Benchmark for YbMn2Sb2 (P-3m1)

Lattice constant a: calculated: PBEsol 4.347 Å | expt.: 4.528 Å (trigonal CaAl2Si2-type, 300 K, powder XRD); 4.524 Å (300 K, powder XRD)
Lattice constant c: calculated: PBEsol 7.256 Å | expt.: 7.445 Å (X-ray diffraction); 7.439 Å (diffraction)
Volume: calculated: SevenNet-l3i5 (machine-learned potential) 26.05 Å³/atom; PBEsol 23.74 Å³/atom; vdW-DF2 27.47 Å³/atom; MACE-MPA-0 (machine-learned potential) 25.27 Å³/atom; PET-OMat-S (machine-learned potential) 23.71 Å³/atom; r2SCAN+rVV10 25.09 Å³/atom; HSE06 27.13 Å³/atom; AM05+U 23.87 Å³/atom; r²SCAN 25.6 Å³/atom | expt.: 26.35 Å³/atom (diffraction)